Calculated properties

Calculations on a neutral vacancy on the Ta sublattice (8-fold site) in Ta3W2 (No. 139) (supercell of 25 atoms, under tungsten-rich conditions) with PBEsol yield a formation enthalpy of 5.04 eV.
With PBEsol, we obtain for IrRhCoCu (No. 156) a V/N of 12.7 A^3/atom.
Calculations on the (110) surface plane of Zr8N2O3 (No. 12) (thickness t = 16.4 Å) with r²SCAN yield a calculated electronic band gap of 0.00 eV.
With PBEsol, we obtain for neutral interstitial F in Cd4Hg2S5Te (No. 21) (simulation box of 24 atoms) a calculated widest DOS gap near the Fermi level EF of 0.493 eV and a calculated occupied-unoccupied gap of 0.000 eV.
With PBEsol, we obtain for the (001) surface plane of WCr (No. 74) (thickness t = 17.0 Å) a work function Φ of 4.91 eV.
Calculations on the (100) surface plane of ScCuSSe (No. 12) (thickness t = 6.2 Å) with HSE06 yield a mean nearest-neighbour distance of 2.374 Å, an extent of the slab's atomic coordinates along the surface normal of 3.958 Å and a shortest interatomic distance of 2.235 Å.
Calculations on Ni substituting for W (12-fold site) in W (Pm-3n) (1 in 32) with LDA yield a near-Fermi-level density of states (DOS, window half-width ≈ 0.4 eV) of 0.481 states/eV per atom.
Calculations on the (001) surface plane of FeNb2O6 (No. 12) (thickness t = 11.9 Å) with HISS (remark: doubtful: it includes the strain energy of another functional's geometry) yield a surface energy γ of 1.13 J m-2.
With LDA, we obtain for Ge incorporated on the Ga sublattice (9-fold site) in CaAg6Ga4 (No. 187) (substituted fraction x = 1/12) (remark: doubtful: it includes the strain energy of another functional's geometry) a ΔE_sub of 0.39 eV.
With WC, we obtain for the (110) surface plane of TaW2Mo (No. 99) (thickness t = 4.5 Å) a near-Fermi-level density of states (DOS, window half-width ≈ 0.2 eV) of 1.185 states/eV per atom.
With AM05, we obtain for the neutral Si self-interstitial in Ge4SiC (No. 119) (supercell size: 30 atoms, reference: pure elements) (remark: doubtful: it includes the strain energy of another functional's geometry) a formation enthalpy of -0.12 eV.
With vdW-DF-cx, we obtain for S substituting for P in CrP (P-6m2) (12.5% S) a near-Fermi-level density of states (DOS, window half-width ≈ 0.4 eV) of 0.582 states/eV per atom.
With r²SCAN, we obtain for a neutral Zr vacancy (14-fold site) in Zr6MnIn2 (P-62m) (27-atom cell) (remark: doubtful: the result may have an error that comes from the set-up or the analysis) an average nearest-neighbor outward relaxation at the defect site of -0.134 Å.
Calculations on a neutral vacancy on the H sublattice (site 4 of 4) in AgCN4H4 (No. 2) (simulation box of 40 atoms) with HSE06+D3(BJ) (remark: doubtful: differences from other cells or methods may come from unequal k-meshes, smearings or other settings) yield a highest spin magnetic moment among all atomic sites of 0.201 μB.
With r2SCAN+SOC, we obtain for the (10-10) surface plane of HfTaN2 (No. 164) (thickness t = 7.7 Å) a work function Φ of 4.17 eV.
With TASK, we obtain for Cu4Sn3SiP8 (C2) a near-Fermi-level density of states (DOS, window half-width ≈ 0.4 eV) of 0.429 states/eV per atom.
Calculations on the (001) surface plane of IrSb2 (No. 14) (thickness t = 9.1 Å) with HSE06 yield a calculated electronic band gap of 0.00 eV. Measurements on bulk IrSb2 (P21/c) find a band gap of 0.98 eV (polycrystal, from high-temperature transport measurements).
With LAK, we obtain for MgSc2SnSi (Pmc21) a near-Fermi-level density of states (DOS, window half-width ≈ 0.4 eV) of 0.389 states/eV per atom and a formation energy referenced to the P4/mbm phases of MgSc2Sn2 and MgSc2Si2 of 45.22 meV/atom.
With r2SCAN+SOC, we obtain for the (110) surface plane of HgTl (No. 221) (thickness t = 8.0 Å) a near-Fermi-level density of states (DOS, window half-width ≈ 0.2 eV) of 0.553 states/eV per atom.
Calculations on Zn3Cd3SeSTe4 (No. 8) with MACE-MPA-0 (machine-learned potential) yield a formation enthalpy of -0.52 eV per atom.
With r2SCAN+D3(BJ), we obtain for ordered KInAs0.25P0.75 (No. 1) (remark: doubtful) a conduction-band effective mass of 0.39 m_0.
With WC, we obtain for a (0001) film of MoRu2 (about 13 Å thick, with Co for the outermost Ru) a work function Φ of 4.13 eV.
With r²SCAN, we obtain for PtCu4Ga (No. 164) an a of 4.164 Å, a unit-cell parameter c of 5.064 Å, a crystal density of 11.33 g/cm³, a mean nearest-neighbour distance of 2.482 Å and a shortest interatomic distance of 2.457 Å.
With r²SCAN, we obtain for Hf3Co2Ni2Si5 (Pmm2) an a of 3.962 Å, a unit-cell parameter b of 8.061 Å and a unit-cell parameter c of 5.723 Å.